Computed values

[LDA] NiPd5Te6 [P-3m1, trigonal]: DOS within ~0.4 eV of EF = 0.533 states/eV per atom
[LDA] m-Ni4B3, under biaxial strain of +1% in the (001) plane: DOS within ~0.4 eV of EF = 0.422 states/eV per atom, strain energy = 2.438 meV/atom, average in-plane stress (σxx + σyy)/2 (tensile > 0) = 4.765 GPa
[PBE] FePt3 [P4/mmm, tetragonal], under biaxial strain of +3.6% in the (001) plane: DOS within ~0.4 eV of EF = 0.991 states/eV per atom, largest on-site spin moment = 3.318 μB, strain energy = 26.11 meV/atom, average in-plane stress (σxx + σyy)/2 (tensile > 0) = 6.976 GPa [expt.: unstrained FePt3 (Pm-3m): ordered moment 3.3 μB (for Fe, neutron diffraction)]
[LDA] ordered TiTa0.5Nb0.5O4 [Pnc2, orthorhombic], fixed Al2TaNbO8 cell (remark: doubtful): DOS within ~0.4 eV of EF = 0.515 states/eV per atom